| compound | symmetry | system | method | atomic volume [Å^3/atom] | experiment |
|---|---|---|---|---|---|
| NiAs$_{2}$O$_{6}$ | No. 162 | +1% biaxial strain in the (0001) plane | PBE | 10.3 | - |
| ordered PbZr$_{0.5}$Ti$_{0.5}$O$_{3}$ | No. 107 | +1% uniaxial strain along [001] | PET-MAD-S 1.6 (machine-learned potential) | 13.6 | - |
| double perovskite Sr$_{2}$NiMoO$_{6}$ | No. 87 | +3% uniaxial strain along [100] | PET-OMat-S (machine-learned potential) | 12.7 | unstrained Sr2NiMoO6 (I4/m): volume 12.16 Å³/atom (diffraction) |
| WC-type NbN | - | -3.6% biaxial strain in the (10-10) plane | PET-OMat-S (machine-learned potential) | 10.6 | unstrained NbN (P-6m2): volume 10.44 Å³/atom (diffraction) |
| sigma-phase Ta$_{2}$Al | - | - | MACE-MPA-0 (machine-learned potential) | 17.2 | - |
| ordered Ta$_{0.5}$Nb$_{0.5}$C | No. 187 | P-6m2 order with 100% unlike pairs | PBE | 13.2 | - |
| cubic GaN | - | - | LAK | 11.8 | GaN (P63mc): volume 11.52 Å³/atom (diffraction) |
| TaRuCoTi | No. 99 | - | PET-OMat-S (machine-learned potential) | 14.7 | - |
| Ta$_{3}$SnS$_{6}$ | No. 193 | +2% biaxial strain in the (11-20) plane | PBEsol | 21.3 | - |
| ordered Hf$_{0.5}$Ti$_{0.5}$Br$_{4}$ | No. 3 | - | SevenNet-l3i5+D3(BJ) (machine-learned potential) | 30.7 | - |
| MnSn2 | I4/mcm | - | CHGNet 0.3.0 (machine-learned potential) | 19.8 | volume 19.94 Å³/atom (157 K, diffraction) |
| ZrTi2MoN4 | R3m | +2.4% biaxial strain in the (10-10) plane | PBEsol | 10.3 | - |
| MoCr$_{2}$Si$_{6}$ | No. 21 | +1% biaxial strain in the (001) plane | PBE | 12.7 | - |
| VAsCl | No. 38 | -4.5% biaxial strain in the (100) plane | PBE+D3(BJ) | 16.4 | - |
| In$_{2}$Ga$_{5}$P$_{7}$ | No. 160 | +4.5% uniaxial strain along [1-100] | PBEsol | 22.1 | - |
| ordered In$_{0.5}$Ga$_{0.5}$N | No. 156 | - | PBEsol | 13.6 | - |
| RbScO$_{2}$ | No. 194 | - | LDA | 13.8 | volume 14.63 Å³/atom (diffraction) |
| CoNiSi$_{4}$ | No. 166 | +3% uniaxial strain along [0001] | PBEsol | 12.8 | - |
| GaSb | I-4m2 | at 0.5 GPa | PBEsol | 22.6 | - |
| KYSn$_{2}$O$_{6}$ | No. 38 | at 7.5 GPa | MACE-MPA-0 (machine-learned potential) | 13.0 | - |
| K$_{2}$FeCoSe$_{4}$ | No. 5 | - | PBE | 27.4 | - |
| AlAsNP | P3m1 | - | rev-vdW-DF2 | 18.1 | - |
| ScAlO3 | R-3c | at 2.5 GPa | PET-OMAD-S (machine-learned potential) | 9.3 | ScAlO3 (Pnma) at ambient pressure: volume 9.30 Å³/atom (283 K, diffraction) |
| Ru$_{3}$Ni | No. 71 | - | PBEsol | 12.8 | - |